Relaxed structures from a DFT study of In2O3 (Ia-3) with Pb on 3.12% of the In sites (9.5×10²⁰ cm⁻³); periodic array of neutral dopants, site beside 6 O, at the undoped r2SCAN lattice

They can include metastable forms, forms that only their symmetry keeps from distorting, and reference structures, such as a clean host or a free molecule. Many lattices were held, and may come from another functional.

A doped cell (31 In, 48 O and 1 Pb atoms), relaxed in r2SCAN on the undoped crystal's lattice:
80
Lattice="10.1568 0 0 0 10.1568 0 0 0 10.1568" pbc="T T T"
Pb 0 0 0
In 5.078 0 0
In 2.555 2.898 0.002
In 0 5.078 0
In 5.078 5.078 0
In 2.572 7.929 0.018
O 3.643 1.336 0.971
O 6.493 3.747 0.972
O 1.421 6.409 0.977
O 8.686 8.796 1.023
O 0.971 3.643 1.336
O 6.041 6.499 1.343
O 4.117 8.733 1.346
O 6.409 0.977 1.421
O 9.134 1.471 1.361
O 3.739 4.11 1.427
O 8.811 6.04 1.424
O 1.361 9.134 1.471
In 5.073 2.541 2.198
In 10.139 7.585 2.227
In 2.198 5.073 2.541
In 7.269 5.078 2.544
In 2.898 0.002 2.555
In 7.929 0.018 2.572
In 0.002 2.555 2.898
In 5.079 7.613 2.887
O 1.336 0.971 3.643
O 4.11 1.427 3.739
O 6.045 3.655 3.737
O 8.813 4.116 3.658
O 3.737 6.045 3.655
O 0.972 6.493 3.747
O 9.179 8.736 3.747
O 6.41 9.185 3.664
O 8.733 1.346 4.117
O 1.427 3.739 4.11
O 6.502 6.42 4.111
O 3.658 8.813 4.116
In 0 0 5.078
In 5.078 0 5.078
In 2.541 2.198 5.073
In 7.613 2.887 5.079
In 0 5.078 5.078
In 5.078 5.078 5.078
In 2.544 7.269 5.078
In 7.616 7.959 5.084
O 6.499 1.343 6.041
O 3.655 3.737 6.045
O 8.73 6.418 6.047
O 1.424 8.811 6.04
O 0.977 1.421 6.409
O 9.185 3.664 6.41
O 4.111 6.502 6.42
O 6.047 8.73 6.418
O 3.747 0.972 6.493
O 6.42 4.111 6.502
O 1.343 6.041 6.499
O 8.82 9.186 6.514
In 5.078 2.544 7.269
In 10.155 7.601 7.259
In 2.887 5.079 7.613
In 7.959 5.084 7.616
In 2.227 10.139 7.585
In 7.259 10.155 7.601
In 0.018 2.572 7.929
In 5.084 7.616 7.959
O 8.796 1.023 8.686
O 1.346 4.117 8.733
O 6.418 6.047 8.73
O 3.747 9.179 8.736
O 6.04 1.424 8.811
O 4.116 3.658 8.813
O 9.186 6.514 8.82
O 1.023 8.686 8.796
O 1.471 1.361 9.134
O 8.736 3.747 9.179
O 3.664 6.41 9.185
O 6.514 8.82 9.186
In 7.585 2.227 10.139
In 7.601 7.259 10.155

A doped cell (31 In, 48 O and 1 Pb atoms, net moment 0.1 μB), relaxed in r2SCAN on the undoped crystal's lattice:
80
Lattice="10.1568 0 0 0 10.1568 0 0 0 10.1568" pbc="T T T"
In 0.004 0.002 0.002
In 5.078 0.003 0.003
In 7.613 2.184 0.012
In 2.54 2.881 0.001
In 0.022 5.091 0.019
In 5.049 5.084 0.026
In 7.604 7.304 0.035
In 2.539 7.968 0.005
O 3.655 1.341 0.97
O 6.5 3.742 0.96
O 1.431 6.425 0.978
O 8.737 8.826 0.979
O 9.191 1.423 1.34
O 0.976 3.654 1.343
O 4.111 8.735 1.342
O 6.42 0.968 1.428
O 3.734 4.103 1.433
O 8.816 6.056 1.426
O 6.044 6.504 1.354
O 1.342 9.189 1.426
In 5.078 2.534 2.191
In 0.005 7.623 2.202
In 2.884 0 2.539
In 7.964 0 2.539
In 2.197 5.078 2.539
In 7.277 5.078 2.539
In 0.005 2.534 2.876
In 5.078 7.623 2.887
O 3.734 6.053 3.645
O 1.342 0.967 3.653
O 4.111 1.422 3.737
O 6.044 3.652 3.725
O 8.816 4.101 3.652
O 0.976 6.503 3.736
O 9.191 8.734 3.739
O 6.42 9.189 3.651
O 8.737 1.331 4.1
O 1.431 3.731 4.1
O 6.5 6.415 4.119
O 3.655 8.815 4.109
In 7.604 2.853 5.043
In 2.539 2.189 5.073
In 0.022 5.066 5.059
In 5.049 5.073 5.052
In 2.54 7.276 5.077
In 7.613 7.973 5.067
In 0.004 10.155 5.076
In 5.078 10.154 5.075
O 6.499 1.334 6.047
O 3.641 3.732 6.048
O 8.774 6.438 6.008
O 1.433 8.819 6.045
O 0.976 1.416 6.418
O 9.201 3.602 6.389
O 4.107 6.499 6.417
O 6.049 8.732 6.419
O 3.736 0.959 6.498
O 6.377 4.077 6.463
O 1.337 6.045 6.502
O 8.818 9.186 6.5
In 5.053 2.516 7.28
In 0.021 7.637 7.268
In 2.198 0 7.618
In 7.279 0 7.618
In 2.88 5.078 7.618
Pb 7.946 5.078 7.618
In 0.021 2.52 7.967
In 5.053 7.641 7.955
O 8.818 0.971 8.735
O 1.337 4.112 8.733
O 3.736 9.197 8.737
O 6.049 1.425 8.816
O 4.107 3.658 8.818
O 6.377 6.08 8.772
O 9.201 6.555 8.846
O 0.976 8.74 8.818
O 1.433 1.338 9.19
O 8.774 3.719 9.227
O 3.641 6.424 9.187
O 6.499 8.823 9.188
